Simulation summary

Compound & Space group & Case & Method & Result & experiment \\
\hline
MoPt2-type Pt$_2$W & - & - & r2SCAN & lattice constant a 2.773 Å; lattice constant b 3.954 Å; lattice constant c 8.301 Å & - \\
ZnO & F-43m & Co substituting for Zn, 1 in 16 & r2SCAN & lattice constant a 4.562 Å; mean distance from the doped site to its 4 nearest neighbours 1.971 Å; change in volume per atom -0.066 % & - \\
La$_4$CaSe$_5$ & I4/m & Te$_{\mathrm{Se}}$ (next to 1 Ca and 5 La), on 1 of 15 sublattice sites & r2SCAN & lattice constant a 9.646 Å; lattice constant c 6.108 Å; mean distance from the doped site to its 6 nearest neighbours 3.158 Å; change in volume per atom 1.397 % & - \\
NiAs-type IrSn & P63/mmc & Ca substituting for Sn, 6.25% Ca & r2SCAN & lattice constant a 3.996 Å; lattice constant c 5.667 Å; mean distance from the doped site to its 6 nearest neighbours 2.893 Å; change in volume per atom 0.918 % & - \\
RuCoSrGe$_2$ & I-4m2 & - & r2SCAN & lattice constant a 4.153 Å; lattice constant c 10.67 Å & - \\
Ca$_5$Ge$_3$ & I4/mcm & Al$_{\mathrm{Ge}}$ (9-fold site), on 1 of 12 sublattice sites & r2SCAN & lattice constant a 7.719 Å; lattice constant c 14.83 Å; mean distance from the doped site to its nearest neighbour 2.469 Å; change in volume per atom 0.867 % & - \\
GaNbTiC & P-6m2 & - & r2SCAN & lattice constant a 3.084 Å; lattice constant c 13.55 Å & - \\
WBa$_2$O$_5$ & Pnma & - & HSE06 & lattice constant a 7.445 Å; lattice constant b 5.732 Å; lattice constant c 11.51 Å & a = 7.383, b = 5.714, c = 11.47 Å (single crystal, single-crystal X-ray diffraction, on the paper's own axes) \\
epsilon-indium monoselenide & - & Na$_{\mathrm{Se}}$ (site 2 of 2), on 1 of 16 sublattice sites & r2SCAN+D3(BJ) & lattice constant a 4.000 Å; lattice constant c 17.05 Å; mean distance from the doped site to its 3 nearest neighbours 3.001 Å; change in volume per atom -0.149 % & - \\
AlGa$_2$P$_3$ & Pm & Cd$_{\mathrm{Al}}$ (site 1 of 2), on 1 of 4 sublattice sites & r2SCAN & lattice constant a 6.703 Å; lattice constant b 3.871 Å; lattice constant c 9.570 Å; mean distance from the doped site to its 4 nearest neighbours 2.502 Å; change in volume per atom 1.626 % & - \\
TaMnBa$_4$O$_8$ & Cmmm & - & r2SCAN & lattice constant a 5.818 Å; lattice constant b 13.14 Å; lattice constant c 5.806 Å & - \\
orthorhombic perovskite calcium titanate & - & Y$_{\mathrm{Ca}}$, on 1 of 8 sublattice sites & r2SCAN & lattice constant a 5.467 Å; lattice constant b 7.629 Å; lattice constant c 5.355 Å; mean distance from the doped site to its 8 nearest neighbours 2.429 Å; change in volume per atom 0.240 % & - \\
PtMgTe & F-43m & Se$_{\mathrm{Te}}$, on 1 of 8 sublattice sites & r2SCAN & lattice constant a 6.326 Å; mean distance from the doped site to its 4 nearest neighbours 2.778 Å; change in volume per atom -1.121 % & - \\
TiSnS3Se & P3m1 & - & r2SCAN+D3(BJ) & lattice constant a 3.584 Å; lattice constant c 23.82 Å & - \\
ditantalum silicide & I4/mcm & Mg$_{\mathrm{Ta}}$, on 1 of 16 sublattice sites & r2SCAN & lattice constant a 6.185 Å; lattice constant c 5.035 Å; mean distance from the doped site to its 15 nearest neighbours 3.023 Å; change in volume per atom 0.242 % & - \\
FeTi$_6$Ge$_2$ & P-62m & - & PBEsol & lattice constant a 7.130 Å; lattice constant c 3.111 Å & - \\